First-principles data

Compound	Space group	Case	Functional	Remark	Result	lab value
Cs3BiTe3(111)	Pnma, #62	-	r²SCAN+rVV10	-	ionization energy 3.86 eV	-
Sn4Ge4SeS7	Pm, #6	-	HSE06 hybrid DFT	-	calculated band gap including spin-orbit coupling 1.34 eV	-
WSiP3	R3m	temperature: 300	Boltzmann equation in r²SCAN+rVV10	-	average κL at 300 K (BTE, r2SCAN) 64.07 W/(m·K); mode-averaged phonon linewidth normalized by frequency at 300 K in r2SCAN with van der Waals corrections 0.2 %; Wigner coherence term as a fraction of the total lattice thermal conductivity at 300 K (r2SCAN, Boltzmann transport) 0.00 %	-
CuBS2	I-42d	-	r2SCAN meta-GGA	-	compression modulus 123 GPa	-
FePt2SbO8	Imm2, #44	-	Boltzmann equation in the hybrid HSE06	without scattering by spins	HSE06 Boltzmann-transport lattice thermal conductivity anisotropy (highest/lowest direction) at 300 K 1.58; phonon thermal conductivity κph in the direction where it is lowest, from the Boltzmann equation with HSE06 at 300 K 27.87 W/(m·K); directionally averaged HSE06 κL at 300 K 35.1 W/(m·K)	-
Sc4TaN5	C2/m	(31-2) surface	r2SCAN meta-GGA	-	surface energy per unit area 1.46 J/m^2	-
HfW6O12	R-3, #148	-	HSE06 hybrid DFT	-	calculated VBM–CBM gap 0.61 eV	-
Ba2LuTaO6 (barium lutetium tantalate)	Fm-3m, #225	-	PBE0	-	E_f -3.32 eV/atom	-
Sr(VO)2(PO4)2	Fdd2	-	r²SCAN+U	the magnetic order is undecided	highest magnetic moment on any atom 0.75 μ_B; volume magnetization μ0M 0.14 T; energetic preference for ferromagnetism over the lowest-lying alternative ordering 0.0 meV per magnetic atom	ordered moment 0.9 μB (powder, for V, 1.8 K, saturation magnetization per V)
VTcN	P4/nmm, #129	-	r2SCAN meta-GGA	-	compression modulus 285 GPa	-
Cu2ZnTiSe4	P-42m	-	r2SCAN meta-GGA	-	E_f -0.65 eV/atom	-
C2H4B7N7	Pm, #6	-	a fit to the RPA's screening (on r²SCAN's bands)	-	range-separation parameter μ 1.37 Å⁻¹	-